First-principles data

WC gives Li2O (P42/mnm) (started as P42/mnm) (remark: doubtful: it includes the strain energy of another functional's geometry) an energy relative to the Fm-3m phase of 60.64 meV/atom. HSE06 gives Co2PdNi2 (C2/m) a lowest zone-center optical phonon frequency (negative if imaginary) of 137.3 cm^-1. LDA gives La2PdZnAs2O2 (P-4m2) (+2.4% biaxial strain in the (110) plane, other dimensions held) a density of states within about 0.2 eV of the Fermi energy of 0.476 states/eV per atom. Stillinger-Weber (force field) predicts that Cd2HgZnS4 (R3m) (+1% uniaxial strain along [1-100]) has an average volume per atom of 24 Å³/atom. GGA-PBEsol predicts that Sr3Hg2Mg2P4 (P-3m1) has a formation energy per atom of -0.8 eV per atom. r²SCAN+D3(BJ) gives MgMn2O8 (P-3m1) an average volume per atom of 13 Å³/atom. WC gives MgCdS2 (P-4m2) a computed lowest direct band-gap energy E_dir of 1.948 eV. PET-MAD-S 1.6 (machine-learned potential) predicts that ordered HgSe0.125Te0.875 (P-42m) (remark: without LO-TO splitting) has an ω_max(Γ) of 149 cm^-1. In experiments on unstrained Mn2AlB2 (Cmmm), the volume is 9.35 Å³/atom (diffraction). HSEsol gives Mn2AlB2 MAB phase (Cmmm) (+3% biaxial strain in the (001) plane) an average volume per atom of 9 Å³/atom. GGA-PBEsol gives LaCu2GeSi (I4mm) a lowest zone-center optical phonon frequency (negative if imaginary) of 75.28 cm^-1, a ρ_ph(300 K) in the ab plane of 13.68 micro-ohm cm, a c-axis resistivity due to electron-phonon scattering at room temperature of 12.53 micro-ohm cm, a λ_e-ph of 0.293 and an electron MFP at room temperature of 12.57 nm. r²SCAN gives CuMoO4-III (P-1) (remark: not the ground state) a largest atomic spin magnetic moment of 0.686 μB. As measured, SbSBr (Pnma) has a volume of 26.01 Å³/atom (diffraction). PET-OMAD-S+D3(BJ) (machine-learned potential) gives SbSBr (C2/m) an average volume per atom of 24 Å³/atom. BEEF-vdW gives La3Zn2Si (Cmmm) (on the lattice of La3Zn2Ga) a density of states within about 0.2 eV of the Fermi energy of 0.896 states/eV per atom. PET-OMat-S (machine-learned potential) gives Sc2Zn (Cmcm) an average volume per atom of 21 Å³/atom. HSEsol gives HfRuCoZn (F-43m) an elastic stiffness constant C44 of 83.56 GPa, a Voigt-Reuss-Hill Poisson ratio ν_VRH of 0.330, a speed of sound (longitudinal, polycrystalline) of 4.998 km/s, an isotropic aggregate V_S of 2.516 km/s and an elastic-constant Debye temperature T_D of 349.1 K. HSE06 gives Co2NiAl (P4/mmm) (-3% uniaxial strain along [110]) a magnetic moment of 0.8 μB per atom. MACE-MPA-0 (machine-learned potential) predicts that Ca4Pt2FeNiN2 (I4/mmm) (+1.6% biaxial strain in the (001) plane) has an average volume per atom of 18 Å³/atom. PET-MAD-S 1.6 (machine-learned potential) gives TiTaNbIr (F-43m) (-1% biaxial strain in the (001) plane) a lowest zone-center optical phonon frequency (negative if imaginary) of 128.5 cm^-1. PET-OMat-S (machine-learned potential) gives NiPt3Co4 (C222) a lowest zone-center optical phonon frequency (negative if imaginary) of 71.92 cm^-1. optB88-vdW predicts that ZrSnS3Se (P3m1) has a formation energy per atom of -1.1 eV per atom. BLYP predicts that Pb4SnTe5 (I4/mmm) has a directionally averaged hole effective mass (harmonic mean) of 0.199 m_0. rMS-RPBEl gives ordered AlAs0.4Sb0.6 (R3m) (on the lattice of Ga5As2Sb3) a computed lowest direct band-gap energy E_dir of 0.879 eV. GGA-PBEsol gives Cu2Ir (Cmcm) a lowest zone-center optical phonon frequency (negative if imaginary) of 103.8 cm^-1, a λ_e-ph of 0.227 and an electron MFP at room temperature of 6.954 nm. r²SCAN gives KSrI3 (Cmcm) (at 4 GPa) a lattice parameter along the a axis of 4.521 Å, a cell length b of 14.28 Å, a lattice parameter c of 11.54 Å, a density of 4.524 g cm⁻³, a mean nearest-neighbor separation of 3.185 Å and a shortest bond length from Sr to its first coordination sphere of 3.114 Å.